First-principles data

- Cu₇Mn (#225): r2SCAN+DMFT at 600 K with a fixed double counting, paramagnetic DMFT-calculated electronic gap of the paramagnet 0.0 eV, largest unscreened (instantaneous) local moment along one axis within DMFT 3.60 Bohr magnetons, max. long-lived local moment mz (DMFT, PM phase) 3.50 Bohr magnetons
- TaCrO₄ (#109): hybrid DFT (HSE06) E_form -2.71 eV/atom
- Y4SiS3 (I4/mmm), (100) surface: DFT (r2SCAN) workfunction 2.74 eV
- BaVO3 (P-3m1): DFT (r2SCAN) density 6.13 g/cm^3, formation energy with respect to competing phases 68 meV per atom, E_coh 6.01 eV/atom
- NbTi₅C₅ (#12), (101) slab: DFT (r2SCAN) workfunction 3.92 eV
- SnIn₂ZnP₄ (#121), (102) slab: DFT (r2SCAN) ionization potential (IP) 5.37 eV
- Ni₁₃Mg₂Ca₃ (#166), (0001) slab: DFT (r2SCAN) E_surf 1.44 J/m^2
- AlNi₄La₂Si₃ (#99): DFT (r2SCAN) density 6.20 g/cm^3, formation energy with respect to competing phases 49 meV per atom, E_coh 5.11 eV/atom, D(EF) 0.80 per eV per atom
- Bi₃Au₂ (#194): DFT (r2SCAN) E_form 0.02 eV/atom
- beta-K₂SO₄: diffusion Monte Carlo on cohesion (with LDA's fixed nodes) cohesive energy E_coh from diffusion quantum Monte Carlo 4.27 eV/atom
- NiTi₂Zr (#63): DFT (r2SCAN) density 6.03 g/cm^3, formation energy with respect to competing phases 15 meV per atom, E_coh 5.13 eV/atom, D(EF) 0.65 per eV per atom
- Bi4Si3O12 (I-43d): r2SCAN+rVV10 atomic volume 14.1 Å^3/atom [measured: volume 14.38 Å³/atom (diffraction)]
- Al₉Fe₃Y (#12): r2SCAN+DMFT at 600 K with a fixed double counting, paramagnetic DMFT-calculated electronic gap of the paramagnet 0.0 eV, DMFT local moment μ_loc (instantaneous) 1.857 Bohr magnetons, long-time μ_loc (DMFT) 0.90 Bohr magnetons
- Mo2Ga2C (P63/mmc): DFT (r2SCAN) density 7.89 g/cm^3, formation energy with respect to competing phases 22 meV per atom, E_coh 5.06 eV/atom, D(EF) 0.35 per eV per atom
- LaNiCd (Cmcm): DFT (r2SCAN) G-modulus 20 GPa, tensile modulus 54 GPa
- OsCe₃Si (#69), (111) slab: DFT (r2SCAN) E_surf 0.99 J/m^2